First-principles data

When Rb4Si2GeCS2 (Cm, no. 8) (uniaxially strained by +1.6% along [100]) is calculated with PBE, the volume is 29 Å³/atom.

We ran PBE on γ-brass Zn8Au5 and found that its volume is 16 Å³/atom. Measurements on it find a volume of 15.32 Å³/atom (diffraction).

When zinc-blende BeS (F-43m) (-0.75% uniaxial strain along [001]) is calculated with MACE-MPA-0 (machine-learned potential), the volume is 14 Å³/atom.

We ran LDA on ZnBa3P2S (P4/mmm, no. 123) and found that its volume is 31 Å³/atom.

When NiAs-type molybdenum mononitride (P63/mmc, no. 194) (uniaxially strained by +0.5% along [0001]) is calculated with PBEsol, the volume is 10 Å³/atom. Measurements on unstrained MoN (P63mc) find a volume of 10.01 Å³/atom (diffraction).

We ran MACE-MPA-0+D3(BJ) (machine-learned potential) on Cd4SeTe3 (Pm, no. 6) and found that its volume is 33 Å³/atom.

When Ga4Na9 (Cmcm, no. 63) is calculated with MACE-MPA-0 (machine-learned potential), the volume is 27 Å³/atom.

We ran PBE on Pd2SrGe2 (I4/mmm, no. 139) and found that its volume is 20 Å³/atom.

We ran PET-MAD-S 1.6 (machine-learned potential) on PdCuAgGe (F-43m, no. 216) and found that its volume is 15 Å³/atom.

When MnY2BaO5 (Immm, no. 71) is calculated with PBEsol, the volume is 14 Å³/atom.

We ran PET-OMat-S (machine-learned potential) on In2CuLiSe4 (I-4, no. 82) ((001) in-plane biaxial strain of -1%) and found that its volume is 26 Å³/atom.

When discandium carbide (P-3m1, no. 164) is calculated with r2SCAN, the volume is 18 Å³/atom.

When niobium disulphide (P-3m1, no. 164) is calculated with PBE+D3(BJ), the volume is 18 Å³/atom.

When Pb2TeSeO6 (Pm, no. 6) is calculated with PBEsol, the volume is 16 Å³/atom.

We ran MACE-MPA-0 (machine-learned potential) on WC3O8 (C2, no. 5) (under 16 GPa pressure) and found that its volume is 9 Å³/atom.

When MoNbS3Se (P3m1, no. 156) (under 2 GPa pressure) is calculated with r²SCAN+D3(BJ), the volume is 19 Å³/atom.